Q: What does TM give for CdHgSSe in Cm (remark: doubtful: it includes the strain energy of another functional's geometry)?
A: The energy of mixing from Hg2SSe and Cd2SSe in the R3m structure is 6.343 meV/atom.

Task: estimate the DFT (PBEsol) result for Sr3Si2As4 in C2/c.
Answer: volume 26 Å³/atom
As measured, it has a volume of 26.78 Å³/atom (diffraction).

Task: estimate the HSE06 hybrid DFT result for the point defect Bi_{Sn} in LaRhSn in P31m (1/9 substitution).
Answer: substitution energy 0.0 eV

Q: What does HSE06 hybrid DFT give for the point defect Pt_{Ni} in Ti5Ni4P4 in P-1 (1/8 substitution)?
A: The substitution energy is 0.1 eV.